HSE06 hybrid DFT gives intermetallic Sc3Ag2Zn (space group P4/mmm, #123) (same cell size and shape as Sc3Ni2Zn) a lowest ω_opt(Γ) (< 0 if imaginary) of 105.0 cm^-1.
DFT (PBEsol) predicts that intermetallic CrPt5 (space group P4/mmm, #123) has an average DOS within approximately ±0.4 eV of the Fermi level of 1.201 states/eV per atom, a spin polarization near the Fermi level of 4.82 % and a largest on-site spin moment of 0.464 Bohr magnetons.
r2SCAN meta-GGA predicts that In5P4Sb (space group Cm, #8) (+3% uniaxial deformation along [100], cell otherwise fixed) has a strain energy E_s of 8.631 meV per atom and a uniaxial stress σ (positive in tension) of 3.289 GPa.
HSE06 hybrid DFT predicts that intermetallic ZrAg3 (space group P63/mmc, #194) has a lowest ω_opt(Γ) (< 0 if imaginary) of 25.81 cm^-1.
DFT (PBEsol) predicts that RbLiMgS2 (rubidium lithium magnesium sulfide) (space group I-4m2, #119) has a lowest ω_opt(Γ) (< 0 if imaginary) of 59.81 cm^-1, a ⟨ε_∞⟩ of 3.846, an isotropic average of the lattice thermal conductivity tensor at 300 K of 2.154 W/m-K, a 300 K lattice thermal conductivity (LTC) transverse to the c axis of 2.773 W/m-K, a κ_L along the c axis at 300 K of 0.914 W/m-K and an average κ_L at 300 K (isotopically pure) of 2.215 W/m-K.
OFR2 predicts that epsilon-TaN (space group P-62m, #189) has an average volume per atom of 11.3 Å³/atom. Measurements on it find a volume of 11.34 Å³/atom (diffraction).
DFT-LDA gives intermetallic Cu6InGa (space group P-6m2, #187) (remark: doubtful: it includes the strain energy of another functional's geometry) an E_form of -0.02 eV/atom.
GFN1-xTB (tight binding) gives TaSi5C6 (space group P3m1) (remark: doubtful: the cell is unstable against strain in DFT) a G_Hill of 101.5 GPa, a VRH Young's modulus of 258.0 GPa, an elastic stiffness c11 of 349.9 GPa, an elastic stiffness c12 of 122.6 GPa, an elastic stiffness c13 of 88.73 GPa and an elastic stiffness c33 of 389.9 GPa.
HSE12s predicts that half-Heusler TiIrAs (space group F-43m) has an average volume per atom of 16.7 Å³/atom.
r2SCAN meta-GGA predicts that Ti3GaB (titanium gallium boride) (space group Pm-3m, #221) has a largest normal-mode wavenumber at the simulation cell's Brillouin-zone center of 723.0 cm^-1.
TM predicts that HfZrCGe (space group P-6m2, #187) has an E_form of -0.95 eV/atom.
r2SCAN meta-GGA gives Cd8S6TeSe (space group Pm, #6) (same cell size and shape as Hg8S6TeSe) a lowest ω_opt(Γ) (< 0 if imaginary) of 37.78 cm^-1.
HSE06 hybrid DFT gives Mg2Zn2SSe3 (space group P3m1) a calculated lowest direct bandgap of 2.646 eV.
HSE06 hybrid DFT gives LaCN2F (space group P21/m) a calculated VBM–CBM gap of 4.22 eV.
HSE06 hybrid DFT predicts that Ta3Si2 (tantalum silicide) (space group P4/mbm, #127) has a calculated VBM–CBM gap of 0.00 eV.
r2SCAN meta-GGA gives MgTaSb (space group P4/nmm) a calculated VBM–CBM gap of 0.00 eV.
DFT-LDA predicts that As2O2Te (space group I4/mmm) has an average DOS within approximately ±0.2 eV of the Fermi level of 0.124 states/eV per atom.
HSE06+D3(BJ) gives BiSAt (space group P21/m, #11) (+4.5% axial strain in the [100] direction) a lowest ω_opt(Γ) (< 0 if imaginary) of 39.67 cm^-1.
DFT-LDA predicts that OsP4 (space group C2221) (remark: without LO-TO splitting) has a top zone-centre optical mode of 548 cm^-1.
BEEF-vdW gives Cd2SnSiAs4 (space group I-4, #82) a calculated VBM–CBM gap of 0.00 eV.
r2SCAN meta-GGA predicts that K4SeS5 (space group Cm, #8) has a CBM effective mass of 0.58 m_e.
WC predicts that intermetallic ZrNbSn (space group I4/mmm, #139) has an average DOS within approximately ±0.2 eV of the Fermi level of 0.584 states/eV per atom.
DFT (PBEsol) gives ScO2 (space group C2/m) an E_form of -2.99 eV/atom.
r2SCAN meta-GGA gives BaSr3Sn4O12 (barium strontium tin oxide) (space group P4/mmm, #123) a CBM effective mass of 0.22 m_e.